First-principles data

formula; symmetry; case; theory; volume [Å^3/atom]; experiment
orthorhombic Sc2GaBN4; Imm2, No. 44; -; PET-OMat-S (machine-learned potential); 10.5; -
CdCl2-type magnesium dichloride; -; -; r2SCAN+rVV10; 22.1; volume = 21.88 Å³/atom (diffraction)
Al2PAs; R3m; +3% uniaxial strain along [0001]; GFN1-xTB (tight binding); 21.8; -
cubic LaAg; Pm-3m, No. 221; -; PBEsol; 26.4; volume = 26.58 Å³/atom (diffraction)
monoclinic Cs2LaLuS4; C2/m, No. 12; -; PBE; 30.6; -
orthorhombic Ti2GaAl; Cmmm, No. 65; -; LDA; 15.0; -
rhombohedral cobalt aluminide (CoAl); R-3m, No. 166; +1% biaxial strain in the (0001) plane; PBE; 13.2; -
copper (Cu); -; at 3 GPa; MACE-MPA-0 (machine-learned potential); 11.8; Cu (Fm-3m) at ambient pressure: volume = 11.81 Å³/atom (diffraction)